DFT results

FeSbS in P21/c
functional: PBEsol
theoretical energy band gap: 0.56 eV

MgLa2HfO6 in R3, No. 146
functional: MACE-MPA-0 (machine-learned potential)
lowest optical-branch frequency at the BZ center (negative for an imaginary mode): 71.21 cm-1

bct indium, +2% uniaxial strain along [001]
functional: r2SCAN
density of states within about 0.2 eV of the Fermi energy: 0.402 states/eV per atom
⟨vF⟩: 16.40 10⁵ m/s
isotropically averaged Drude plasma energy: 10.66 eV
ab-plane unscreened plasma frequency: 10.50 eV
ωp ∥ c: 10.96 eV
bulk resistivity × MFP, directional mean: 7.396 10⁻¹⁶ Ω m²
measured: unstrained In (I4/mmm): plasma energy = 10.9 eV (unrestricted Drude plus two-Lorentz fit)

ScCu3AuSn in R3m, No. 160
functional: PBEsol
density of states within about 0.4 eV of the Fermi energy: 0.568 states/eV per atom
highest Gamma-point phonon wavenumber of the calculated cell: 288.3 cm-1

L10 CoPt, +2.4% uniaxial strain along [110], other dimensions held
functional: LAK
magnetic moment: 1.25 μB per atom
measured: unstrained CoPt (P4/mmm): net moment = 1.2 μB/atom

Ni5ZnAl2 in Cmmm, No. 65
functional: SevenNet-l3i5 (machine-learned potential)
remark: without LO-TO splitting
highest Γ-point phonon frequency: 324 cm-1

LiGaSSe in I212121, No. 24
functional: SevenNet-0 (machine-learned potential)
remark: without LO-TO splitting
highest Γ-point phonon frequency: 296 cm-1

SrCaPbSnO6 in Pc
functional: MACE-MPA-0 (machine-learned potential)
atomic volume: 14.0 Å^3/atom

ordered Cs0.2Rb0.8I0.2Cl0.8 in Imm2, No. 44
functional: PBEsol
static dielectric constant: 6.5

TiNb2Au9 in P-3m1, No. 164
functional: MACE-MPA-0 (machine-learned potential)
GH: 21.76 GPa
E_Hill: 62.19 GPa
elastic stiffness c11: 188.3 GPa
elastic stiffness c12: 131.1 GPa
elastic stiffness c13: 121.4 GPa
elastic stiffness c33: 195.0 GPa

Cs2SrMg2S4 in C2/m, No. 12, -0.8% biaxial strain in the (001) plane
functional: r2SCAN
E_strain: 0.779 meV atom⁻¹
mean biaxial stress (tension positive): -0.529 GPa

Cs2BaCaZnSe4 in Cm, No. 8, +3% biaxial strain in the (010) plane
functional: DD-r2SCANH
theoretical minimum direct energy gap: 3.424 eV